DFT-r2SCAN gives ZnTiO$_3$ (zinc metatitanate) (P$\bar{1}$, triclinic) (+1% biaxial strain in the (001) plane) a lattice constant a of 5.514 Å, a lattice constant b of 5.548 Å, a lattice constant c of 5.706 Å, a density of 3.762 g/cm³, a mean distance to the nearest neighbour of 1.847 Å and a shortest distance from O to its first shell of neighbours of 1.760 Å. Experimentally, unstrained ZnTiO3 (R-3) has a density of 5.16 g/cm³.
DFT-HSE06 predicts that InAl3N2Sb2 (R3m) has a density of states within about 0.2 eV of the Fermi level of 0.108 states/eV per atom, an elastic constant C11 of 16.62 GPa, an elastic constant C12 of 146.1 GPa, an elastic constant C13 of 52.53 GPa, an elastic constant C33 of 173.0 GPa and an elastic constant C44 of 20.39 GPa.
SCAN+rVV10 predicts that MgTiIrIn (F-43m) has a volume of 16 Å³/atom.
HSE12s predicts that WSc (P4/nmm, tetragonal) (on the lattice of TiW) has a calculated band gap of 0.0 eV.
DFT-r2SCAN gives AuNaP$_2$ (Cm, monoclinic) (remark: doubtful: it relaxed to a cell whose proportions differ from the given one's by over 8%) a hole mass (harmonic mean over directions) of 0.332 m_e.
MACE-MPA-0 (machine-learned potential) predicts that FeCu$_2$Br$_4$ (I$\bar{4}$2m, tetragonal) has a formation energy of -0.5 eV/atom.
rSCAN predicts that AgLaSb (P6$_3$/mmc, hexagonal) has a calculated band gap of 0.0 eV.
DFT (LDA) gives HfO$_2$ (hafnia) (Pbca, orthorhombic) a calculated smallest direct gap of 4.161 eV. In the lab, HfO2 (monoclinic, P21/c) shows a smallest direct gap of 5.61 eV (powder, 300 K, diffuse reflectance).
DFT-r2SCAN gives ordered Rb$_{0.5}$Cs$_{0.5}$O$_3$ (Cmmm, orthorhombic) a density of 3.308 g/cm³, a mean distance to the nearest neighbour of 1.711 Å, a lattice constant a of 5.831 Å, a lattice constant b of 8.316 Å, a lattice constant c of 6.508 Å and a mean distance from the Cs site to its 14 nearest neighbours of 3.188 Å.
PET-OMat-S+D3(BJ) (machine-learned potential) predicts that ordered Mg$_{0.5}$Cd$_{0.25}$Zn$_{0.25}$Se (P$\bar{4}$m2, tetragonal) has an elastic constant C44 of 23.16 GPa, a Poisson's ratio (Hill average) of 0.354, a longitudinal speed of sound in a polycrystal of 4.136 km/s, a transverse speed of sound in a polycrystal of 1.966 km/s and an elastic Debye temperature of 223.1 K.
SOGGA gives MgBa$_3$O (Pm$\bar{3}$m, cubic) (-1% biaxial strain in the (001) plane) a density of states within about 0.2 eV of the Fermi level of 0.995 states/eV per atom, an energy relative to the unstrained cell of 0.711 meV/atom and a mean in-plane stress, positive in tension of -0.321 GPa.
evGW0@r2SCAN gives LaNbO$_4$ (lanthanum niobate) (Cmc2$_1$, orthorhombic) a calculated band gap of 4.8 eV. As measured, LaNbO4 (C2/c) has an optical gap of 4.35 eV (from a fit that allows for excitons, at an unstated temperature, by diffuse reflectance, on a powder).
DFT (LDA) predicts that Zn$_2$La$_2$AsSbO$_2$ (P4mm, tetragonal) has a lowest optical phonon at the zone centre (negative if imaginary) of 52.48 cm⁻¹.
DFT-r2SCAN predicts that Ta$_2$Ca$_4$O$_9$ (P6$_3$/m, hexagonal) has a lowest optical phonon at the zone centre (negative if imaginary) of -77.60 cm⁻¹, a mean electronic relative permittivity of 3.509, a long-wavelength refractive index (mean over directions) of 1.873 and a birefringence (extraordinary less ordinary index) of -0.118.
DFT-r2SCAN gives Fr3Cs3H2Br4 (C2/m) a formation energy of -1.4 eV/atom.
HSE12s predicts that BaSe$_3$ (barium triselenide) (Cmcm, orthorhombic) has a hole mass (harmonic mean over directions) of 0.648 m_e.